Relaxed structures from a DFT study of Co on Al's site in AlP (F-43m)

They can include metastable forms and reference structures, such as a clean host or a free molecule. Learned potentials proposed many of the starting structures, and made any amorphous part.

A periodic cell (Al63CoP64, charge +1, atomic moments summing to 1 μB), relaxed in r2SCAN:
128
Lattice="-10.9567 0 10.9567 0 10.9567 10.9567 -10.9567 10.9567 0" pbc="T T T"
Al -5.48 5.48 0.008
Al -8.23 8.253 0.036
Al -2.723 0.044 2.724
Al -5.484 2.744 2.738
Al -8.213 5.479 2.743
Al -2.735 5.462 2.734
Al -5.465 8.204 2.746
Al -10.922 8.251 2.732
Al -10.967 13.661 2.726
Al -8.193 10.941 2.766
P -4.107 4.101 4.107
P -6.845 6.845 4.112
P -9.573 9.59 4.131
P -12.316 12.321 4.126
Al -5.478 0.025 5.478
Al -8.217 2.745 5.47
Al -10.949 5.48 5.477
Al -5.477 5.472 5.478
Al -0.01 5.479 5.479
Al -13.691 8.223 5.481
Al -8.21 8.204 5.493
Al -2.745 8.206 5.465
Al -5.479 10.946 5.478
Al -10.947 10.951 5.502
Al -13.696 13.701 5.486
Al -8.214 13.698 5.484
P -6.849 4.102 6.849
P -4.11 6.845 6.845
P -9.587 6.84 6.858
P -12.326 9.583 6.855
P -6.851 9.586 6.853
P -15.058 12.325 6.856
P -9.582 12.335 6.854
P -12.325 15.066 6.854
Al -8.235 0.044 8.231
Al -5.472 2.744 8.217
Al -8.222 5.462 8.222
Al -2.741 5.481 8.214
Al -16.433 8.224 8.223
Al -10.955 8.213 8.224
Al -5.488 8.207 8.212
Al -0.035 8.257 8.229
Al -13.688 10.955 8.226
Al -8.221 10.954 8.222
Al -2.762 10.951 8.191
Al -10.954 13.699 8.224
Al -5.485 13.699 8.212
P -9.6 4.085 9.595
P -12.327 6.841 9.586
P -6.857 6.842 9.587
P -15.06 9.583 9.588
P -9.59 9.587 9.589
P -4.125 9.597 9.574
P -17.789 12.32 9.596
P -12.324 12.332 9.589
P -6.855 12.335 9.581
P -15.059 15.066 9.588
P -9.585 15.078 9.585
P -12.324 17.81 9.587
Al -5.477 5.479 10.945
Al -2.722 8.258 10.92
Al -5.5 10.954 10.948
Al -19.191 13.658 10.945
Co -10.958 0.041 10.955
Al -10.957 5.476 10.955
Al -13.689 8.214 10.957
Al -8.225 8.214 10.954
Al -16.414 10.952 10.966
Al -10.957 10.959 10.956
Al -13.689 13.699 10.959
Al -8.224 13.7 10.955
Al -2.726 13.663 10.958
Al -10.955 16.437 10.959
P -12.233 20.637 12.248
P -12.316 4.086 12.314
P -15.055 6.841 12.325
P -9.588 6.841 12.324
P -17.784 9.591 12.34
P -12.324 9.587 12.322
P -6.855 9.584 12.323
P -20.581 12.193 12.294
P -15.06 12.335 12.331
P -9.59 12.332 12.323
P -4.122 12.322 12.314
P -17.818 15.049 12.325
P -12.329 15.078 12.328
P -6.852 15.066 12.325
P -15.048 17.833 12.317
P -9.586 17.809 12.329
Al -8.22 5.476 13.693
Al -10.958 8.215 13.687
Al -5.482 8.224 13.688
Al -13.692 10.955 13.691
Al -8.226 10.956 13.686
Al -16.429 13.698 13.699
Al -10.958 13.7 13.689
Al -13.691 16.451 13.691
P -15.051 20.549 15.049
P -12.325 6.842 15.054
P -15.061 9.587 15.06
P -9.589 9.584 15.057
P -17.796 12.334 15.074
P -12.332 12.335 15.057
P -6.855 12.325 15.056
P -20.543 15.05 15.054
P -15.065 15.083 15.062
P -9.589 15.067 15.06
P -17.809 17.811 15.061
P -12.32 17.83 15.051
Al -8.224 8.225 16.431
Al -10.965 10.954 16.411
Al -13.7 13.699 16.428
Al -16.437 16.447 16.433
P -12.339 9.595 17.783
P -15.076 12.336 17.793
P -9.598 12.323 17.788
P -17.807 15.083 17.805
P -12.328 15.054 17.811
P -20.552 17.832 17.82
P -15.065 17.81 17.805
P -17.821 20.55 17.819
Al -10.956 13.664 19.182
Al -13.696 16.432 19.174
Al -19.179 16.451 19.178
P -15.057 15.052 20.542
P -12.29 12.205 20.575
P -17.821 17.831 20.551
P -20.627 20.636 20.632

A periodic cell (Al26CoP27, charge +2), relaxed in HSE06:
54
Lattice="-8.2175 0 8.2175 0 8.2175 8.2175 -8.2175 8.2175 0" pbc="T T T"
Al -5.465 5.473 0.049
Al -2.733 2.738 0.06
Al -0.057 2.741 2.736
Al -5.475 2.759 2.743
Al -2.746 5.487 2.747
Al -5.48 8.189 2.735
Al -2.753 0.061 2.754
Al -8.174 5.473 2.752
P -4.11 4.123 4.109
P -6.853 6.862 4.114
P -9.583 9.586 4.129
Al -5.464 0.06 5.464
Al -8.163 2.735 5.486
Al -2.742 2.759 5.473
Al -10.94 5.475 5.493
Al -5.474 5.489 5.47
Al -0.048 5.474 5.465
Al -8.214 8.216 5.499
Al -2.733 8.188 5.485
Al -5.48 10.943 5.484
P -6.85 4.129 6.849
P -9.586 6.852 6.85
P -12.304 9.587 6.849
P -6.849 9.592 6.848
P -4.12 6.862 6.852
P -9.579 12.321 6.856
Al -5.48 2.74 8.157
Al -8.216 5.498 8.217
Al -2.752 5.475 8.166
Al -10.936 8.217 8.221
Al -5.499 8.218 8.216
Al -8.216 10.941 8.219
Co -8.212 16.386 8.222
P -15.188 9.484 9.463
P -9.514 15.16 9.51
P -9.584 4.132 9.585
P -12.317 6.861 9.582
P -6.849 6.852 9.586
P -9.586 9.593 9.586
P -4.129 9.586 9.585
P -12.33 12.315 9.595
P -6.856 12.323 9.581
Al -5.492 5.479 10.943
Al -8.218 8.219 10.937
Al -10.951 10.942 10.956
P -9.582 6.862 12.317
P -12.326 9.591 12.328
P -6.85 9.588 12.307
P -15.057 12.317 12.322
P -9.591 12.314 12.333
P -12.325 15.043 12.328
P -12.319 12.315 15.06
P -15.141 15.159 15.141
P -9.46 9.476 15.196

A periodic cell (Al26CoP27, charge +2), relaxed in HSE06:
54
Lattice="-8.2175 0 8.2175 0 8.2175 8.2175 -8.2175 8.2175 0" pbc="T T T"
Al -5.461 5.469 0.04
Al -2.738 2.739 0.051
Al -0.05 2.744 2.743
Al -5.477 2.755 2.744
Al -2.748 5.49 2.745
Al -2.754 0.053 2.753
Al -8.181 5.461 2.759
Al -5.471 8.194 2.757
P -4.101 4.114 4.106
P -6.857 6.854 4.12
P -9.589 9.593 4.124
Al -5.464 0.051 5.463
Al -8.162 2.745 5.474
Al -2.744 2.75 5.481
Al -10.938 5.484 5.5
Al -5.468 5.481 5.465
Al -0.038 5.469 5.458
Al -8.216 8.223 5.491
Al -2.752 8.198 5.469
Al -5.487 10.936 5.488
P -6.848 4.133 6.846
P -4.116 6.855 6.849
P -9.581 12.326 6.849
P -9.574 6.854 6.853
P -12.314 9.586 6.854
P -6.855 9.589 6.858
Al -5.48 2.748 8.164
Al -8.22 5.486 8.223
Al -2.753 5.469 8.176
Al -10.94 8.214 8.217
Al -5.486 8.221 8.215
Al -8.22 10.951 8.219
Co -8.212 16.4 8.222
P -9.592 4.124 9.593
P -12.323 6.865 9.584
P -6.851 6.857 9.575
P -15.095 9.555 9.559
P -9.582 9.585 9.582
P -4.125 9.594 9.59
P -12.333 12.318 9.602
P -6.852 12.324 9.582
P -9.569 15.087 9.58
Al -5.499 5.488 10.938
Al -8.218 8.214 10.942
Al -10.942 10.943 10.948
P -9.586 6.861 12.321
P -12.323 9.603 12.323
P -6.849 9.586 12.309
P -15.049 12.314 12.319
P -9.6 12.315 12.342
P -12.325 15.04 12.326
P -9.548 9.553 15.094
P -12.319 12.312 15.054
P -15.079 15.088 15.074

A periodic cell (Al26CoP27, charge +1, net moment 1 μB), relaxed in HSE06:
54
Lattice="-8.2175 0 8.2175 0 8.2175 8.2175 -8.2175 8.2175 0" pbc="T T T"
Co -0.008 0.011 0.002
Al -5.468 5.483 0.034
Al -2.751 0.055 2.75
Al -5.483 2.747 2.747
Al -2.734 5.462 2.739
Al -8.233 10.937 2.739
Al -8.19 5.48 2.764
Al -5.457 8.199 2.769
P -4.106 4.107 4.112
P -6.841 6.847 4.133
P -9.584 9.589 4.13
Al -5.474 0.054 5.471
Al -2.742 2.747 5.486
Al -10.949 5.482 5.496
Al -5.483 5.455 5.487
Al -0.035 5.49 5.474
Al -8.214 8.211 5.496
Al -2.755 8.217 5.47
Al -5.488 10.952 5.492
P -4.127 6.852 6.84
P -6.862 4.091 6.855
P -9.581 6.847 6.861
P -12.313 9.586 6.861
P -6.855 9.591 6.859
P -9.589 12.334 6.854
Al -5.488 2.721 8.204
Al -8.222 5.464 8.224
Al -2.75 5.494 8.185
Al -10.946 8.209 8.23
Al -5.488 8.213 8.219
Al -2.734 10.933 8.214
Al -8.216 10.963 8.223
P -9.588 4.087 9.584
P -12.314 6.847 9.599
P -6.86 6.849 9.58
P -15.064 9.516 9.598
P -9.583 9.595 9.584
P -4.125 9.596 9.584
P -12.328 12.327 9.597
P -6.849 12.333 9.594
P -9.573 15.08 9.599
Al -5.496 5.485 10.945
Al -8.226 8.211 10.948
Al -10.952 10.95 10.956
P -9.598 6.853 12.319
P -12.332 9.604 12.331
P -6.864 9.59 12.316
P -15.063 12.327 12.33
P -9.6 12.33 12.328
P -12.329 15.053 12.328
Al -8.231 10.94 13.702
P -9.581 9.526 15.067
P -12.331 12.327 15.065
P -15.066 15.084 15.08

A periodic cell (Al26CoP27, net moment 2 μB), relaxed in HSE06:
54
Lattice="-8.2175 0 8.2175 0 8.2175 8.2175 -8.2175 8.2175 0" pbc="T T T"
Al -5.48 5.468 0.019
Al -2.709 0.035 2.712
Al -5.468 2.728 2.747
Al -8.199 5.468 2.741
P -4.107 4.111 4.11
P -6.843 6.85 4.106
P -9.571 9.592 4.108
Al -5.509 0.035 5.505
Al -8.235 2.736 5.499
Al -2.748 2.726 5.473
Al -10.955 5.484 5.48
Al -5.478 5.481 5.481
Al -0.016 5.47 5.477
Al -8.209 8.213 5.478
P -9.589 6.856 6.846
P -4.1 6.85 6.841
P -6.84 9.594 6.842
P -9.593 12.305 6.84
P -6.853 4.119 6.85
P -12.331 9.588 6.864
Co -8.213 0.008 8.221
Al -10.934 2.736 8.201
Al -5.5 2.739 8.233
Al -8.217 5.488 8.219
Al -2.736 5.469 8.199
Al -10.958 8.212 8.227
Al -5.474 8.211 8.207
Al -8.218 10.944 8.217
P -9.583 4.118 9.584
P -12.334 6.853 9.592
P -6.844 6.859 9.589
P -15.082 9.57 9.572
P -9.594 9.594 9.595
P -4.106 9.589 9.572
P -12.329 12.335 9.587
P -6.843 12.303 9.593
P -9.551 15.039 9.556
Al -8.199 2.739 10.938
Al -13.708 8.241 10.949
Al -10.958 5.481 10.953
Al -5.478 5.486 10.957
Al -8.227 8.21 10.959
Al -10.962 10.964 10.965
P -9.595 6.849 12.33
P -12.325 9.588 12.327
P -6.863 9.592 12.325
P -15.065 12.334 12.325
P -9.584 12.335 12.33
P -12.326 15.085 12.327
Al -10.942 8.243 13.708
Al -13.687 10.963 13.691
P -9.566 9.569 15.084
P -12.323 12.335 15.068
P -15.1 15.039 15.099

A periodic cell (Al26CoP27, charge -1, net moment 3 μB), relaxed in HSE06:
54
Lattice="-8.2175 0 8.2175 0 8.2175 8.2175 -8.2175 8.2175 0" pbc="T T T"
P -4.109 4.115 4.108
P -6.848 6.852 4.101
P -9.589 9.595 4.1
Al -5.481 5.486 5.481
Al -8.219 8.219 5.469
Al -10.954 10.956 5.481
P -6.845 4.106 6.845
P -9.586 6.85 6.848
P -4.102 6.852 6.847
P -12.334 9.595 6.846
P -6.847 9.59 6.848
P -9.589 12.338 6.846
Al -8.217 5.467 8.218
Al -10.965 8.219 8.216
Al -5.469 8.219 8.22
Al -13.714 10.941 8.243
Al -8.217 10.966 8.218
Al -10.944 13.71 8.242
Co -8.215 16.417 8.22
P -9.59 4.106 9.59
P -6.848 6.85 9.588
P -12.333 6.852 9.587
P -15.084 9.573 9.568
P -9.587 9.59 9.587
P -4.1 9.595 9.589
P -12.326 12.326 9.585
P -6.846 12.338 9.589
P -9.579 15.08 9.579
Al -13.713 8.246 10.939
Al -16.409 10.941 10.939
Al -8.243 13.71 10.944
Al -10.944 16.414 10.945
Al -10.953 5.486 10.954
Al -8.215 8.219 10.967
Al -10.962 10.958 10.965
Al -5.481 10.955 10.954
Al -13.692 13.687 10.96
P -9.587 6.852 12.334
P -12.326 9.582 12.327
P -6.846 9.594 12.336
P -15.068 12.327 12.326
P -9.583 12.326 12.328
P -12.326 15.066 12.327
Al -10.937 8.246 13.716
Al -8.243 10.939 13.716
Al -13.688 10.959 13.691
Al -16.409 13.71 13.71
Al -10.959 13.687 13.694
Al -13.707 16.414 13.709
P -9.565 9.571 15.087
P -12.324 12.326 15.07
P -15.074 15.08 15.074
Al -10.936 10.939 16.41
Al -13.708 13.71 16.41

A periodic cell (Al26CoP27, charge -2, net moment 2 μB), relaxed in HSE06:
54
Lattice="-8.2175 0 8.2175 0 8.2175 8.2175 -8.2175 8.2175 0" pbc="T T T"
P -4.108 4.111 4.112
P -6.844 6.844 4.094
P -9.588 9.587 4.099
Al -5.486 5.482 5.488
Al -8.213 8.209 5.464
Al -10.948 10.95 5.486
P -6.843 4.088 6.846
P -4.091 6.842 6.848
P -12.337 9.588 6.845
P -6.848 9.589 6.849
P -9.589 12.347 6.845
P -9.588 6.845 6.85
Co -8.238 0.091 8.2
Al -8.214 5.454 8.217
Al -10.973 8.213 8.223
Al -5.462 8.21 8.215
Al -8.215 10.979 8.218
Al -13.72 10.917 8.27
Al -10.913 13.736 8.275
P -9.526 15.124 9.533
P -9.587 4.092 9.591
P -12.34 6.842 9.589
P -6.848 6.845 9.59
P -15.084 9.544 9.571
P -9.584 9.591 9.586
P -4.098 9.585 9.592
P -12.323 12.328 9.58
P -6.845 12.347 9.593
Al -13.72 8.257 10.931
Al -16.384 10.918 10.932
Al -8.27 13.737 10.918
Al -10.917 16.379 10.922
Al -10.949 5.48 10.95
Al -8.22 8.212 10.975
Al -10.966 10.96 10.971
Al -5.483 10.952 10.951
Al -13.686 13.679 10.967
P -9.586 6.839 12.342
P -12.327 9.577 12.328
P -6.842 9.587 12.337
P -15.074 12.328 12.329
P -9.577 12.329 12.323
P -12.326 15.072 12.327
Al -10.934 8.252 13.716
Al -8.261 10.925 13.715
Al -13.683 10.963 13.687
Al -16.376 13.736 13.74
Al -10.964 13.679 13.687
Al -13.732 16.379 13.735
P -9.589 9.57 15.063
P -12.327 12.331 15.076
P -15.12 15.125 15.128
Al -10.937 10.926 16.393
Al -13.737 13.735 16.383

A periodic cell (Al26CoP27, charge -4), relaxed in HSE06:
54
Lattice="-8.2175 0 8.2175 0 8.2175 8.2175 -8.2175 8.2175 0" pbc="T T T"
P -4.118 4.111 4.1
P -6.86 6.843 4.073
P -9.599 9.587 4.089
Al -8.222 8.207 5.448
Al -5.508 5.482 5.482
Al -10.954 10.948 5.483
P -6.857 4.072 6.832
P -9.597 6.84 6.844
P -4.098 6.841 6.839
P -12.358 9.585 6.84
P -6.85 9.597 6.828
P -9.595 12.351 6.839
Al -8.227 5.431 8.209
Al -10.984 8.21 8.216
Al -5.469 8.211 8.203
Al -8.226 10.975 8.21
Co -8.226 16.416 8.21
Al -13.781 10.88 8.295
Al -10.901 13.747 8.281
P -15.186 9.452 9.466
P -9.513 15.163 9.484
P -9.597 4.072 9.587
P -12.357 6.841 9.578
P -6.859 6.843 9.572
P -9.603 9.596 9.591
P -4.097 9.585 9.579
P -12.344 12.319 9.562
P -6.86 12.352 9.579
Al -10.946 5.482 10.937
Al -13.778 8.286 10.883
Al -16.357 10.872 10.883
Al -5.5 10.948 10.935
Al -8.305 13.756 10.883
Al -10.909 16.359 10.902
Al -8.231 8.208 10.972
Al -10.982 10.969 10.982
Al -13.7 13.667 10.952
P -9.594 6.843 12.345
P -12.334 9.556 12.32
P -6.854 9.587 12.33
P -15.088 12.332 12.3
P -9.578 12.329 12.334
P -12.337 15.059 12.318
Al -13.686 10.97 13.658
Al -10.971 13.661 13.683
Al -13.763 16.359 13.735
Al -10.889 8.289 13.758
Al -8.317 10.869 13.756
Al -16.366 13.754 13.753
P -12.328 12.318 15.077
P -9.479 9.449 15.177
P -15.159 15.162 15.153
Al -10.887 10.877 16.339
Al -13.771 13.747 16.355

A periodic cell (Al26CoP27, charge -4), relaxed in HSE06:
54
Lattice="-8.2175 0 8.2175 0 8.2175 8.2175 -8.2175 8.2175 0" pbc="T T T"
P -4.118 4.111 4.101
P -6.844 6.837 4.081
P -9.604 9.578 4.097
Al -2.74 2.739 5.478
Al -5.502 5.463 5.484
Al -8.216 8.189 5.451
Al -5.484 10.937 5.465
P -6.861 4.079 6.847
P -9.598 6.847 6.84
P -4.102 6.834 6.834
P -12.343 9.579 6.831
P -6.867 9.581 6.847
P -9.6 12.346 6.838
Co -8.249 0.094 8.187
Al -8.227 5.464 8.209
Al -10.983 8.192 8.22
Al -5.471 8.193 8.201
Al -8.226 10.975 8.21
Al -13.723 10.903 8.259
Al -10.934 13.719 8.267
P -9.536 15.106 9.524
P -9.589 4.08 9.575
P -12.35 6.833 9.59
P -6.856 6.845 9.577
P -15.087 9.545 9.57
P -9.585 9.579 9.572
P -4.11 9.578 9.589
P -12.335 12.319 9.576
P -6.852 12.345 9.581
Al -10.948 5.462 10.94
Al -13.723 8.255 10.928
Al -16.397 10.903 10.934
Al -5.493 10.955 10.944
Al -8.279 13.722 10.919
Al -10.922 16.362 10.912
Al -8.234 8.188 10.97
Al -10.965 10.936 10.958
Al -13.699 13.685 10.958
P -9.605 6.837 12.339
P -12.336 9.576 12.318
P -6.847 9.577 12.324
P -15.083 12.322 12.316
P -9.586 12.324 12.319
P -12.336 15.073 12.317
Al -10.952 8.25 13.704
Al -8.268 10.91 13.698
Al -16.387 13.72 13.719
Al -10.972 13.686 13.681
Al -13.746 16.36 13.728
P -9.605 9.57 15.046
P -12.336 12.32 15.063
P -15.129 15.104 15.119
Al -10.952 10.91 16.386
Al -13.734 13.72 16.374

A periodic cell (Al26CoP27, net moment 4 μB), relaxed in HSE06:
54
Lattice="-8.2175 0 8.2175 0 8.2175 8.2175 -8.2175 8.2175 0" pbc="T T T"
Al -5.458 5.469 0.01
Al -2.739 0.022 2.729
Al -5.481 2.74 2.74
Al -2.739 5.486 2.747
P -4.109 4.109 4.109
P -6.854 6.855 4.103
P -9.583 9.596 4.104
Al -5.478 0.022 5.488
Al -8.224 2.727 5.501
Al -10.951 5.474 5.479
Al -5.478 5.486 5.471
Al -8.219 8.22 5.477
Al -10.954 10.957 5.478
Al -8.218 13.701 5.487
P -6.844 4.117 6.84
P -9.582 6.846 6.846
P -4.117 6.858 6.848
P -6.849 9.595 6.843
P -9.586 12.329 6.848
P -12.32 9.596 6.856
Al -10.944 2.736 8.215
Al -5.487 2.739 8.22
Al -8.217 5.47 8.218
Al -2.756 5.472 8.209
Al -10.945 8.218 8.217
Al -5.488 8.218 8.219
Al -8.217 10.956 8.218
Co -8.214 16.407 8.22
P -9.591 4.117 9.595
P -6.853 6.846 9.589
P -12.318 6.858 9.588
P -15.078 9.57 9.551
P -9.586 9.595 9.593
P -4.115 9.597 9.579
P -12.332 12.326 9.589
P -6.849 12.329 9.587
P -9.603 15.063 9.566
Al -8.214 2.728 10.937
Al -13.703 8.225 10.947
Al -8.218 13.701 10.949
Al -5.483 5.475 10.958
Al -8.214 8.219 10.959
Al -10.958 10.959 10.964
P -9.581 6.856 12.332
P -12.325 9.585 12.327
P -6.853 9.596 12.332
P -15.071 12.325 12.324
P -9.58 12.326 12.33
P -12.325 15.07 12.326
Al -10.947 8.226 13.71
Al -13.692 10.957 13.691
P -9.571 9.567 15.105
P -12.319 12.323 15.065
P -15.045 15.059 15.087

A periodic cell (Al26CoP27, charge +2), relaxed in DD-RSH-CAM:
54
Lattice="-8.2175 0 8.2175 0 8.2175 8.2175 -8.2175 8.2175 0" pbc="T T T"
Al -2.699 2.722 0.029
Al -0.036 2.728 2.724
Al -5.48 2.779 2.731
Al -5.502 8.205 2.723
Al -2.771 0.085 2.78
Al -8.19 5.482 2.771
P -4.107 4.12 4.109
P -6.854 6.858 4.133
P -9.591 9.603 4.143
Al -5.444 0.084 5.436
Al -8.202 2.737 5.491
Al -2.74 2.783 5.494
Al -10.937 5.481 5.5
Al -5.469 5.491 5.477
Al -8.215 8.228 5.499
Al -5.471 10.941 5.483
P -6.858 4.121 6.842
P -4.115 6.863 6.849
P -9.584 6.856 6.857
P -12.316 9.598 6.856
P -6.849 9.599 6.858
P -9.58 12.351 6.863
Al -5.526 2.723 8.184
Al -13.66 5.482 8.239
Al -8.219 5.49 8.22
Al -2.756 5.502 8.202
Al -10.945 8.225 8.22
Al -5.486 8.226 8.218
Al -8.219 10.965 8.221
Co -8.212 16.27 8.203
P -15.199 9.47 9.497
P -9.586 4.118 9.591
P -12.315 6.858 9.589
P -6.852 6.857 9.579
P -9.59 9.6 9.584
P -4.12 9.601 9.582
P -12.349 12.303 9.583
P -6.851 12.347 9.573
P -9.59 15.11 9.643
Al -5.5 5.482 10.937
Al -8.22 8.228 10.941
Al -10.959 5.493 10.964
Al -10.966 10.952 10.956
P -9.582 6.861 12.314
P -12.329 9.574 12.32
P -6.851 9.604 12.299
P -15.051 12.295 12.311
P -9.6 12.314 12.331
P -12.324 15.031 12.323
Al -8.24 5.482 13.668
Al -10.934 8.22 13.718
P -15.016 15.076 15.011
P -12.3 12.293 15.063
P -9.467 9.496 15.15

A periodic cell (Al26CoP27, charge +2, net moment 2 μB), relaxed in DD-RSH-CAM:
54
Lattice="-8.2175 0 8.2175 0 8.2175 8.2175 -8.2175 8.2175 0" pbc="T T T"
Al -5.454 5.472 0.035
Al -0.022 2.737 2.742
Al -5.476 2.753 2.74
Al -2.755 0.052 2.755
Al -8.187 5.472 2.767
Al -5.454 8.215 2.764
P -4.106 4.106 4.11
P -6.84 6.848 4.123
P -9.585 9.588 4.125
Al -5.466 0.054 5.46
Al -2.738 2.753 5.479
Al -10.948 5.486 5.487
Al -5.478 5.478 5.484
Al -0.037 5.479 5.459
Al -8.216 8.224 5.488
Al -5.485 10.962 5.487
P -6.856 4.098 6.847
P -4.119 6.854 6.84
P -12.312 9.588 6.848
P -9.584 6.844 6.851
P -6.851 9.584 6.852
P -9.584 12.325 6.85
Co -8.225 0.013 8.212
Al -5.48 2.735 8.192
Al -8.217 5.484 8.217
Al -2.755 5.482 8.178
Al -10.949 8.224 8.219
Al -5.483 8.228 8.219
Al -8.214 10.967 8.22
P -9.585 4.099 9.579
P -12.313 6.847 9.594
P -6.854 6.847 9.58
P -15.02 9.585 9.637
P -9.584 9.585 9.582
P -4.118 9.591 9.582
P -12.331 12.322 9.593
P -6.848 12.324 9.589
P -9.632 15.011 9.65
Al -5.492 5.489 10.944
Al -8.217 8.229 10.95
Al -10.951 5.477 10.955
Al -10.949 10.961 10.951
P -9.594 6.853 12.314
P -12.326 9.598 12.328
P -6.854 9.594 12.314
P -15.059 12.322 12.323
P -9.594 12.322 12.328
P -12.328 15.049 12.325
Al -10.963 8.236 13.687
Al -8.226 10.955 13.696
P -9.612 9.582 15.037
P -15.002 15.009 15.016
P -12.324 12.321 15.06
Al -10.953 10.953 16.431

A periodic cell (Al26CoP27, charge +1, net moment 3 μB), relaxed in DD-RSH-CAM with forces of up to 0.11 eV/Å left:
54
Lattice="-8.2175 0 8.2175 0 8.2175 8.2175 -8.2175 8.2175 0" pbc="T T T"
Co -0.006 0.005 0.001
Al -5.457 5.467 0.036
Al -5.48 2.744 2.749
Al -0.02 2.733 2.743
Al -2.734 5.467 2.739
Al -2.757 0.048 2.753
Al -8.191 5.465 2.773
Al -5.459 8.206 2.767
P -4.108 4.114 4.112
P -6.842 6.849 4.126
P -9.587 9.59 4.126
Al -5.471 0.048 5.466
Al -2.745 2.746 5.481
Al -10.945 5.483 5.499
Al -5.484 5.462 5.487
Al -0.037 5.476 5.463
Al -8.215 8.213 5.49
Al -2.749 8.226 5.476
Al -5.487 10.946 5.493
P -4.123 6.854 6.84
P -6.863 4.099 6.853
P -9.582 6.855 6.861
P -12.316 9.588 6.857
P -6.857 9.588 6.86
P -9.591 12.328 6.852
Al -5.483 2.734 8.198
Al -8.222 5.47 8.223
Al -2.76 5.478 8.182
Al -10.952 8.212 8.229
Al -5.483 8.215 8.219
Al -2.737 10.943 8.213
Al -8.217 10.961 8.223
P -9.589 4.096 9.582
P -12.318 6.849 9.599
P -6.861 6.857 9.579
P -15.02 9.591 9.641
P -9.582 9.591 9.584
P -4.121 9.596 9.585
P -12.331 12.324 9.602
P -6.848 12.329 9.595
P -9.633 15.01 9.653
Al -5.501 5.489 10.941
Al -8.224 8.213 10.955
Al -10.95 10.945 10.956
P -9.599 6.855 12.322
P -12.329 9.599 12.332
P -6.862 9.593 12.321
P -15.058 12.324 12.329
P -9.601 12.326 12.331
P -12.33 15.047 12.329
Al -8.233 10.947 13.702
P -9.614 9.585 15.038
P -15.008 15.011 15.023
P -12.327 12.324 15.062

A periodic cell (Al26CoP27, net moment 2 μB), relaxed in DD-RSH-CAM:
54
Lattice="-8.2175 0 8.2175 0 8.2175 8.2175 -8.2175 8.2175 0" pbc="T T T"
Al -5.466 5.466 0.011
Al -2.723 0.034 2.725
Al -5.475 2.733 2.743
Al -8.207 5.465 2.754
P -4.109 4.109 4.108
P -6.842 6.852 4.105
P -9.574 9.598 4.104
Al -5.494 0.034 5.494
Al -2.743 2.734 5.475
Al -10.946 5.486 5.489
Al -5.479 5.479 5.481
Al -0.01 5.466 5.465
Al -8.212 8.215 5.473
P -6.849 4.11 6.849
P -4.105 6.853 6.842
P -6.847 9.589 6.847
P -9.59 12.317 6.844
P -9.581 6.861 6.854
P -12.332 9.597 6.861
Co -8.215 0.012 8.219
Al -8.217 5.476 8.218
Al -2.75 5.467 8.206
Al -10.963 8.215 8.224
Al -5.472 8.216 8.213
Al -13.712 10.959 8.242
Al -8.216 10.951 8.218
P -9.586 4.111 9.587
P -12.331 6.852 9.594
P -6.853 6.86 9.582
P -15.051 9.595 9.604
P -9.588 9.589 9.588
P -4.103 9.597 9.574
P -12.329 12.331 9.591
P -6.845 12.318 9.591
P -9.607 15.001 9.61
Al -5.486 5.487 10.948
Al -16.409 10.961 10.942
Al -10.955 5.479 10.955
Al -13.7 8.242 10.954
Al -8.222 8.216 10.962
Al -10.959 10.956 10.961
P -9.592 6.852 12.329
P -12.325 9.587 12.328
P -6.861 9.597 12.331
P -15.06 12.331 12.323
P -9.591 12.33 12.331
P -12.325 15.07 12.327
Al -10.95 8.241 13.701
Al -13.691 10.956 13.694
Al -8.243 10.958 13.713
P -9.6 9.595 15.05
P -15.045 15.002 15.044
P -12.321 12.331 15.063
Al -10.938 10.958 16.411

A periodic cell (Al26CoP27, charge -1, net moment 3 μB), relaxed in DD-RSH-CAM with forces of up to 0.11 eV/Å left:
54
Lattice="-8.2175 0 8.2175 0 8.2175 8.2175 -8.2175 8.2175 0" pbc="T T T"
Co -8.216 8.214 0.001
P -4.109 4.118 4.109
P -6.849 6.852 4.101
P -9.591 9.591 4.105
Al -5.483 5.486 5.482
Al -8.217 8.217 5.473
Al -10.952 10.959 5.483
P -6.846 4.109 6.848
P -9.592 6.848 6.843
P -4.102 6.85 6.85
P -12.329 9.591 6.843
P -6.845 9.595 6.845
P -9.586 12.339 6.848
Al -8.217 5.474 8.218
Al -10.962 8.218 8.218
Al -5.472 8.217 8.218
Al -13.708 10.942 8.238
Al -8.217 10.963 8.218
Al -10.947 13.705 8.244
P -9.587 4.109 9.588
P -6.842 6.847 9.592
P -12.333 6.852 9.586
P -15.047 9.607 9.606
P -9.589 9.594 9.591
P -4.106 9.591 9.592
P -12.33 12.325 9.576
P -6.849 12.339 9.586
P -9.602 15.048 9.603
Al -13.706 8.243 10.946
Al -16.414 10.942 10.945
Al -8.243 13.704 10.949
Al -10.943 16.41 10.944
Al -10.952 5.486 10.952
Al -8.216 8.216 10.964
Al -10.964 10.962 10.966
Al -5.482 10.959 10.953
Al -13.687 13.685 10.967
P -9.586 6.851 12.333
P -12.324 9.579 12.327
P -6.843 9.591 12.329
P -15.077 12.324 12.324
P -9.575 12.323 12.331
P -12.325 15.082 12.327
Al -10.944 8.241 13.709
Al -8.236 10.942 13.71
Al -13.686 10.962 13.688
Al -16.408 13.705 13.705
Al -10.963 13.684 13.688
Al -13.709 16.41 13.709
P -9.604 9.607 15.048
P -12.321 12.323 15.077
P -15.049 15.048 15.051
Al -10.943 10.942 16.416
Al -13.703 13.704 16.41
